| formula | space group | system | experiment | functional | remark | result |
|---|---|---|---|---|---|---|
| Mo3ReS6Se2 | Cm | - | - | PBE+D3(BJ) | - | density of electronic states g(E) within roughly 0.4 eV on either side of the Fermi level 0.231 states/eV per atom |
| aluminum antimonide | F-43m | (110) surface plane, 8.8 Å film | electron affinity = 3.65 eV (single crystal, (110) face, photoelectric threshold minus gap) | DFT (LDA) | - | CBM depth below vacuum 4.26 eV |
| double perovskite LiBa2ReO6 | - | - | - | DFT-PBEsol | - | max. Γ phonon freq. (computed cell) 795.6 cm^-1 |
| In4TeSeS2 | Pm | sheet, 1 layer | - | r²SCAN+D3(BJ) | - | cleavage energy Ecl 0.23 J/m2 |
| NiCu2Al | F-43m | neutral V_Cu center (next to 4 Al and 4 Cu), 32-atom cell, from the pure elements | - | DFT (r2SCAN) | doubtful: it includes the strain energy of another functional's geometry | defect formation enthalpy ΔHf 0.56 eV |
| HT-clinoenstatite magnesium metasilicate | - | (001) surface plane, 9.8 Å film | bulk MgSiO3 (enstatite, Pbca): band gap = 8.8 eV (300 K, normal-incidence specular reflectance) | HSE06@PBE | - | calculated band gap Eg 4.97 eV |
| CoFe | Cmmm | (100) surface, 5.6 Å film | - | WC | - | density of electronic states g(E) within roughly 0.2 eV on either side of the Fermi level 1.154 states/eV per atom; spin polarisation near the Fermi level -61.41 %; highest spin magnetic moment among all atomic sites 2.789 μB |
| cubic barium tin oxide | Pm-3m | - | band gap = 3.1 eV (perovskite) | HSE06@PBE | - | calculated band gap Eg 2.09 eV |
| YNbO4 | P21 | (001) surface, 15.8 Å film | - | DFT-PBEsol | doubtful | CBM depth below vacuum 1.15 eV |
| In4GaP3As2 | R3m | (11-20) surface plane, 4.2 Å film | - | DFT-PBEsol | - | surface formation energy 0.49 J/m2 |
| Li4AlTaO6 | Amm2 | (010) surface plane, 5.2 Å film | - | HSE06@PBE | - | CBM depth below vacuum 1.25 eV |
| nickel monoxide | Fm-3m | - | volume = 9.11 Å³/atom (diffraction) | DFT-PBEsol | not the ground state | mean atomic volume 8.7 Å³/atom |